At the DFT-LDA level, a nanosheet of 3R-MoSe2 (4L) (remark: doubtful) shows an electron band mass of 0.69 m₀. According to GGA-PBE, a neutral Mg vacancy (site 1 of 3) in Mg3Zn4O7 (R3m) (42-atom cell) has an average outward displacement of the defect's nearest neighbors of 0.287 Å and a largest atomic shift in the host crystal of 0.311 Å. According to PET-OMAD-S (machine-learned potential), Na2CuAgCo4O8 (P-1) has a Voigt–Reuss–Hill shear modulus of 46.36 GPa, a polycrystalline Young's modulus (Hill) of 124.4 GPa, a maximum zone-centre vibrational frequency of the computational cell of 583.3 cm⁻¹, a formation energy referenced to the C2/m phases of NaAgCo2O4 and NaCuCo2O4 of 9.187 meV/atom, a Poisson's ratio (Hill) of 0.342 and a longitudinal acoustic velocity (polycrystalline average) of 5.539 km s⁻¹. At the B3LYP level, Ge substituting for Bi (6-fold site) in LaBi2FeO6 (R3) (1 in 6) (remark: doubtful) shows a calculated largest gap near E_F of 1.555 eV. According to PBE+D3(BJ), a nanosheet of rhombohedral MoSTe (R3m, rhombohedral) (2L) has a ⟨d_NN⟩ of 2.518 Å, a vertical distance between the top and bottom atoms of 9.884 Å and a mean interlayer distance of 6.495 Å. At the GGA-PBEsol level, a neutral Sn vacancy in ScLiSn (F-43m) (24-atom cell, from the pure elements) (remark: doubtful: it includes the strain energy of another functional's geometry) shows an E_form of 3.5 eV. According to GGA-PBE, hexagonal ZrTi2(10-10) (P6/mmm, hexagonal) (16.1-Å-thick slab) has a DOS near E_F (about ±0.2 eV) of 1.333 states/eV per atom. According to GGA-PBEsol, rhombohedral Ti2CN(11-20) (R-3m, rhombohedral) (6.0-Å-thick slab) has a work function of 3.8 eV. At the PET-OMat-S (machine-learned potential) level, monoclinic ordered CoGe0.5Si0.5(100) (P2_1, monoclinic) (4.5-Å-thick slab) shows a surface energy of 1.4 J/m². At the GGA-PBEsol level, orthorhombic CoNiGe2(010) (Pmc2_1, orthorhombic) (5.9-Å-thick slab) shows a DOS near E_F (about ±0.2 eV) of 0.468 states/eV per atom. According to GGA-PBE, a neutral Ga vacancy (V(Ga)) (site 2 of 3) in trigonal ordered Ga0.75Al0.25As (P3m1, trigonal) (supercell size: 32 atoms) (remark: doubtful: the moment doesn't fit the electron count, so bands are partly filled on this k-mesh) has a total magnetic moment per cell of 0.773 μB and a highest spin moment of any atom of 0.125 μB. According to GGA-PBE, monoclinic Li3Zn2SbO6(010) (C2/m, monoclinic) (9.2-Å-thick slab) has an E_vac − E_CBM of 3.4 eV. At the DFT-LDA level, a sheet of γ-GaSe (R3m) (1 layer) shows an E_vac − E_CBM of 3.9 eV. As measured, GaSe (phase not stated) has an electron affinity of 3.35 eV. At the GGA-PBE level, monoclinic AlGaO3 (C2/m) shows a calculated band gap E_g of 3.3 eV. When AlGaO3 (alloy, R-3c) is measured, the band gap is 6.45 eV (film, XPS energy-loss onset). At the HSE06@PBE level, S-site Sb (Sb(S)) in trigonal ordered CdS0.5Se0.5 (P3m1, trigonal) (1 in every 9 substituted) shows a calculated HOMO-LUMO gap of 0.599 eV, a total magnetic moment per cell of 1 μB and a highest spin moment of any atom of 0.188 μB. According to HSE06@PBE, trigonal MgZnSSe(11-20) (P3m1, trigonal) (6.1-Å-thick slab) has a calculated band gap E_g of 3.6 eV. At the GGA-PBE level, a neutral Ga vacancy (V(Ga)) in tetragonal BaLaGaO4 (I4mm, tetragonal) (supercell size: 35 atoms) shows an average outward displacement of the defect's nearest neighbors of 0.161 Å and a largest atomic shift in the host crystal of 0.390 Å. At the GGA-PBE level, Zr substituting for Ti in TiSiO4 (Pnc2) (1 in 4) shows a unit-cell edge length a of 4.797 Å, a b of 4.483 Å, a unit-cell parameter c of 5.231 Å, a mean dopant–neighbour distance over the 6 closest atoms of 2.091 Å and a relative change in volume per atom of 2.715 %. At the GGA-PBE level, orthorhombic TiTaGe2 (Amm2, orthorhombic) shows a V/N of 17 Å³ per atom. According to PET-OMAD-S+D3(BJ) (machine-learned potential), trigonal Sn5GeC6 (P31m, trigonal) has a V/N of 15 Å³ per atom. At the RPBE level, trigonal InAl2P2As(11-20) (P3m1, trigonal) (8.0-Å-thick slab) (remark: doubtful: it includes the strain energy of another functional's geometry) shows a surface energy of 0.6 J/m². At the DFT-LDA level, a neutral Bi-on-In antisite in InGa2SbBi2 (P3m1) (24-atom cell) shows a DOS near E_F (about ±0.4 eV) of 0.172 states/eV per atom. According to rSCAN, a (111) slab of Cd (thickness ≈ 13 Å, Sn substituted for the outermost Cd) has a work function of 4.0 eV. At the GGA-PBEsol level, orthorhombic HfO2(001) (Pbca, orthorhombic) (5.0-Å-thick slab) shows a ⟨d_NN⟩ of 2.010 Å, a height difference between the highest and lowest nuclei in the film of 4.214 Å and a separation of the closest pair of atoms of 1.952 Å. At the DFT-LDA level, diamond-cubic Ge(111) (Fd-3m, cubic) (hydrogen-terminated film, 6.6 Å thick) shows an E_surf with the bulk solid and H2 molecules as reference states of 0.160 J/m². At the r2SCAN+rVV10 level, a neutral In vacancy in Sc2InAlN4 (Pmm2) (32-atom cell, from the pure elements) (remark: doubtful: it includes the strain energy of another functional's geometry) shows an E_form of 5.2 eV. At the GGA-PBEsol level, B substituting for C in rock-salt TiC (Fm-3m) (1 in 27) shows a DOS near E_F (about ±0.4 eV) of 0.168 states/eV per atom. According to GGA-PBE, rutile IrO2(110) (9.5-Å-thick slab) has a DOS near E_F (about ±0.2 eV) of 0.694 states/eV per atom. According to GGA-PBEsol, cubic YHg(110) (Pm-3m, cubic) (13.0-Å-thick slab) has a surface energy of 1.0 J/m². According to HSE06@PBE, the (110) surface of zinc-blende GaP (F-43m) (13.5 Å film) has a valence band maximum below the vacuum level of 5.7 eV. In experiments on it, the ionisation energy is 5.95 eV ((110) face). At the PET-MAD-S 1.6 (machine-learned potential) level, trigonal Mg2PCl(11-20) (P3m1, trigonal) (5.9-Å-thick slab) shows a surface energy of 0.7 J/m². At the GGA-PBEsol level, rutile TiO2(100) (4.6-Å-thick slab) shows a surface energy of 0.8 J/m². Measurements on TiO2 (rutile, P42/mnm) find a mean surface energy of 2.2 J/m² (anhydrous surface).